Calculated properties

Formula & Symmetry & Case & Functional & Result & observed \\
\hline
ordered Al$_{0.5}$Ga$_{0.5}$N & P4/mmm, tetragonal & +1% uniaxial strain along [110] & r²SCAN & low-frequency dielectric constant 31 & - \\
SnSiO$_{3}$ & R32, rhombohedral & - & GGA-PBEsol & formation enthalpy -1.8 eV/atom & - \\
CuGaBr$_{4}$ & C2/m, monoclinic & - & SevenNet-l3i5+D3(BJ) (machine-learned potential) & lowest optical-branch frequency at the BZ center (negative for an imaginary mode) -37.52 cm⁻¹ & - \\
Mg3Zn5O8 & Cm & -1.5% uniaxial strain along [100] & GGA-PBEsol & hole effective mass m$_{h}$* harmonically averaged over directions 0.697 m_e; E$_{strained}$ − E$_{unstrained}$ 1.034 meV/atom; σ (uniaxial, tension positive) -1.681 GPa & - \\
K$_{2}$Bi$_{2}$Mn$_{2}$O$_{7}$ & P$\bar{3}$m1, trigonal & - & PBE+U & largest local magnetic moment (spin contribution) 3.980 μ_B & - \\
ordered CuI$_{0.25}$Cl$_{0.75}$ & P$\bar{4}$3m, cubic & - & LDA & hole effective mass m$_{h}$* harmonically averaged over directions 0.533 m_e & - \\
CdSiNSb & P3m1, trigonal & at 1.5 GPa & PET-OMAD-S+D3(BJ) (machine-learned potential) & volume per atom 20 Å³/atom & - \\
ZrSiO$_{4}$ & F$\bar{4}$3m, cubic & - & BLYP & volume per atom 24 Å³/atom & ZrSiO4 (I41/amd): volume = 10.86 Å³/atom (diffraction) \\
zinc-blende SiGe & F-43m & - & r²SCAN & crystal density 3.927 g/cm3; average nearest-neighbor distance 2.400 Å; lattice parameter a 5.543 Å; shortest interatomic distance involving Si 2.400 Å & - \\
Ag2ZnSnS4 & I-42m & -1.5% biaxial strain in the (110) plane & optB88-vdW & volume per atom 24 Å³/atom & - \\
Ti$_{3}$MoN$_{2}$ & Imm2, orthorhombic & -1.5% uniaxial strain along [010] & r²SCAN & longest N–X distance (X = first-shell neighbor) 2.105 Å & - \\
NaTlSb$_{2}$Se$_{4}$ & C2/m, monoclinic & - & GGA-PBEsol & calculated E$_{g}$ 0.2 eV & - \\